crystal, symmetry, case, functional, remark, result, measured
CsRbLu2Se4, P1, -, PBE+D3(BJ), doubtful: it includes the strain energy of another functional's geometry, ΔHf -1.81 eV atom⁻¹, -
PbSi5C5Sn, "P3m1, #156", pressure: 4 GPa, vdW-DF-C09, doubtful, D(E) averaged from about 0.4 eV below to about 0.4 eV above EF 0.128 states/eV per atom, -
ordered Al0.75In0.25N, "I4/mmm, #139", +1.2% [001] uniaxial strain, LDA, -, conduction-band effective mass 0.34 mₑ, -
TaI4, P4/mcc, -, MACE-MPA-0 (machine-learned potential), -, volume 45.5 Å^3/atom, -
ordered LiMg0.5Cd0.5, "Fm-3m, #225", -, LDA, -, ΔHf -0.20 eV atom⁻¹, -
NaLiSn4O6, "P-3m1, #164", -, PBE, -, ΔHf -1.29 eV atom⁻¹, -
InGaAlAs3, "P3m1, #156", +1.5% [11-20] uniaxial strain, SevenNet-0 (machine-learned potential), -, frequency of the lowest Γ-point optical mode (negative values denote imaginary frequencies) 42.93 1/cm, -
ordered Ga0.5Al0.5Sb, "P3m1, #156", -, PBE0@PBE, -, calculated minimum direct band gap 1.405 eV, -
vanadium(IV) sulfide, -, "freestanding sheet, +1.2% in-plane biaxial strain", PBEsol, doubtful, D(E) averaged from about 0.2 eV below to about 0.2 eV above EF 0.749 states/eV per atom; maximum local spin moment 0.146 μB, -
In3Sn, "C2/m, #12", -, r2SCAN, -, average vF 10.64 10⁵ m/s, -
hafnium(IV) telluride, "P-3m1, #164", -, LDA, -, volume 27.4 Å^3/atom, -
Ni2AgTe4, "Fd-3m, #227", -, PET-OMat-S (machine-learned potential), -, bulk modulus K 61 GPa, -
RuPtGeSi, "P21, #4", -, PBE, doubtful, c 5.158 Å, -
RbAgAu6S4, "Cm, #8", -2% [010] uniaxial strain, PBE, -, "strain energy 5.377 meV/atom; uniaxial stress (+ tensile, − compressive) -3.055 GPa", -
calcium dihydride, "Fm-3m, #225", pressure: 4.5 GPa, PET-OMat-S+D3(BJ) (machine-learned potential), without LO-TO splitting, top zone-centre optical mode 1058 1/cm, -
BaSrHfTiO6, P4/nmm, -, PBEsol, -, lattice constant a 5.730 Å; c 8.037 Å; density 6.887 g/cm^3; average distance from each atom to its closest neighbor 2.151 Å; shortest Ba–X distance (X in the first shell) 2.815 Å; maximum distance from Ba to its first-shell neighbors 2.892 Å, -
Ni, Fm-3m, -, PBEsol, -, DOS at EF 1.647 states/eV per atom; average vF 2.949 10⁵ m/s; spin polarisation in the vicinity of the Fermi level -79.83 %; polycrystalline shear modulus in the Voigt-Reuss-Hill approximation 109.0 GPa; polycrystalline Young's modulus (Hill) 282.7 GPa; C11 320.6 GPa, "shear modulus 77 GPa (annealed), Young's modulus 206 GPa (293 K), C11 250 GPa (single crystal, 298 K, demagnetised)"
ZrSiC2, "P3m1, #156", pressure: 3 GPa, LDA, doubtful: the gap is so narrow that the bands may be crossed or inverted, calculated band gap 0.09 eV, -
Co3PtNi3, R3m, -, PET-OMat-S (machine-learned potential), -, bulk modulus K 207 GPa, -
InAlAsSb, R3m, -, B3LYP, -, calculated minimum direct band gap 0.846 eV, -
ordered Mg0.75Zn0.25Se, "P-43m, #215", -, PBE, -, reciprocal of the direction-averaged inverse hole effective mass 0.431 mₑ; polycrystalline shear modulus in the Voigt-Reuss-Hill approximation 18.20 GPa; polycrystalline Young's modulus (Hill) 48.47 GPa; C11 62.52 GPa; C12 40.63 GPa, -
Sc5Al2P7, "C2/m, #12", -, PBEsol, -, ΔHf -1.14 eV atom⁻¹, -
Sn5ZnO6, "Pmm2, #25", -1% [010] uniaxial strain, r2SCAN+D3(BJ), doubtful: the gap is so narrow that the bands may be inverted, reciprocal of the direction-averaged inverse hole effective mass 0.739 mₑ, -
WMoS4, -, "sheet, +0.8% uniaxial strain along a shortest lattice vector", HSE06@PBE, -, electron affinity 3.65 eV, -
Al2B3N3P2, Cm, at 5 GPa, GLLB-SC, -, calculated band gap 1.45 eV, -
MoHfCN, "I-4m2, #119", -, rev-vdW-DF2, -, calculated band gap 0.00 eV, -
Be4TeO7, "F-43m, #216", -0.5% biaxial strain parallel to (111), PBEsol, -, volume 9.1 Å^3/atom, unstrained Be4TeO7 (F-43m): volume 9.06 Å³/atom (diffraction)
ScPt3B, "Pm-3m, #221", -, SCAN, -, ΔHf -0.76 eV atom⁻¹, -
B2 CoAl, Pm-3m, +2% uniaxial strain along [111], MACE-MPA-0 (machine-learned potential), -, "strain energy 4.519 meV/atom; uniaxial stress (+ tensile, − compressive) 6.083 GPa", -
rock-salt CoO, Fm-3m, -, LDA, not the ground state, D(E) averaged from about 0.2 eV below to about 0.2 eV above EF 1.895 states/eV per atom; average vF 1.347 10⁵ m/s; spin polarisation in the vicinity of the Fermi level -75.79 %; maximum local spin moment 2.441 μB, "ordered moment 3.8 μB (NaCl type, for Co, extrapolated to 0 K)"
K4Li2AsP, "Amm2, #38", +1.5% biaxial strain parallel to (001), PBE, -, maximum distance from Li to its first-shell neighbors 2.491 Å; strain along the (001) plane normal -1.030 %, -
Li4Rh2HgPb, "R3m, #160", -, LAK, doubtful: it includes the strain energy of another functional's geometry, ΔHf -0.16 eV atom⁻¹, -